Calculations on the chalcopyrite ZnSnAs<sub>2</sub> (110) surface (slab thickness = 6.2 Å) with hybrid DFT (HSE06) yield a calculated direct band gap of 1.022 eV. Measurements on bulk ZnSnAs2 (I-42d) find a band gap of 0.7 eV (polycrystal, thermal gap from Arrhenius slope of high-temperature conductivity).